With r²SCAN+U, we obtain for orthorhombic lithium iron(II) arsenate in C2221, No. 20 a bulk modulus B0 of 46 GPa.
With r2SCAN, we obtain for orthorhombic Ti4MoNi3 in Cmmm, No. 65 a bulk modulus B0 of 170 GPa.
With r2SCAN, we obtain for Sc3Fe3GaGe2 in P-62m a bulk modulus B0 of 107 GPa.
With r²SCAN+U, we obtain for monoclinic SnV2O5 in C2/c, No. 15 a bulk modulus B0 of 199 GPa.
Calculations on trigonal Mn2WO6 in P321, No. 150 with r²SCAN+U yield a bulk modulus B0 of 153 GPa.
With r2SCAN, we obtain for cubic MgSc2O4 in Fd-3m, No. 227 a bulk modulus B0 of 156 GPa.
Calculations on rhombohedral ZnMn2TeO6 in R3, No. 146 with r²SCAN+U+rVV10 yield a bulk modulus B0 of 152 GPa.
With r²SCAN+rVV10, we obtain for K3SbSe4 in R3c a bulk modulus B0 of 17 GPa.
Calculations on orthorhombic LiAlMo4O8 in Pmc21, No. 26 with r²SCAN+U yield a bulk modulus B0 of 167 GPa.
With r2SCAN, we obtain for monoclinic TcNiSi2 in P21, No. 4 a bulk modulus B0 of 215 GPa.
With r2SCAN, we obtain for Ru3B4 in P63/mmc a bulk modulus B0 of 304 GPa.
Calculations on rhombohedral YMgFeCo3 in R3m, No. 160 with r2SCAN yield a bulk modulus B0 of 117 GPa.
With r2SCAN, we obtain for cubic ZrTi2Nb in Fm-3m, No. 225 a bulk modulus B0 of 108 GPa.
Calculations on rhombohedral CoFeInO4 in R3m, No. 160 with r²SCAN+U yield a bulk modulus B0 of 173 GPa.
With r2SCAN, we obtain for C15 Laves phase CeIr2 (spin polarisation off) a bulk modulus B0 of 211 GPa.
Calculations on orthorhombic V3FeNi2Si3 in Amm2, No. 38 with r2SCAN yield a bulk modulus B0 of 178 GPa.
With r²SCAN+U+rVV10, we obtain for orthorhombic Cs4AgCu(HF2)F7 in Pmmm, No. 47 a bulk modulus B0 of 26 GPa.
Calculations on monoclinic CaY2S4 in P2/m, No. 10 with r²SCAN+rVV10 yield a bulk modulus B0 of 54 GPa.
Calculations on trigonal ErY3Cu4Ge4 in P3m1, No. 156 (spin polarisation off) with r²SCAN+rVV10 yield a bulk modulus B0 of 91 GPa.
With PBEsol, we obtain for cubic cobalt dinitride in Pa-3, No. 205 a bulk modulus B0 of 280 GPa. Experimentally, CoN2 (Pnnm) has a bulk modulus of 216 GPa (in situ high-pressure X-ray diffraction).
Calculations on orthorhombic ZnCoO2 in Pna21, No. 33 with r²SCAN+U yield a bulk modulus B0 of 148 GPa.
Calculations on trigonal TiVGaC in P-3m1, No. 164 with r2SCAN yield a bulk modulus B0 of 169 GPa.
With r²SCAN+U, we obtain for orthorhombic CrV2O3F3 in Pmn21, No. 31 a bulk modulus B0 of 170 GPa.
With r2SCAN, we obtain for monoclinic CrVSiO5 in C2/c, No. 15 a bulk modulus B0 of 203 GPa.
Calculations on orthorhombic lithium metathiogermanate in Cmc21, No. 36 with r2SCAN yield a bulk modulus B0 of 37 GPa.
With r2SCAN, we obtain for tetragonal HgIn2GeAs4 in I-4, No. 82 a bulk modulus B0 of 59 GPa.
With r²SCAN+D4, we obtain for trigonal elemental sulfur in P3121, No. 152 a bulk modulus B0 of 16 GPa. Experiment gives S (orthorhombic, Fddd) a bulk modulus of 7.7 GPa.
With r2SCAN, we obtain for monoclinic MgBe2H6 in C2/c, No. 15 a bulk modulus B0 of 34 GPa.
Calculations on NpBN in Cmcm (no spin) with r2SCAN yield a bulk modulus B0 of 230 GPa.
Calculations on Ca2Al2SiO6(OH)2 in I-42m with r2SCAN yield a bulk modulus B0 of 98 GPa.
With r2SCAN, we obtain for rock-salt lanthanum monoantimonide a bulk modulus B0 of 55 GPa. When LaSb (Fm-3m) is measured, the bulk modulus is 71.5 GPa.
Calculations on trigonal NiTiB6N6F6 in P312, No. 149 with r2SCAN yield a bulk modulus B0 of 81 GPa.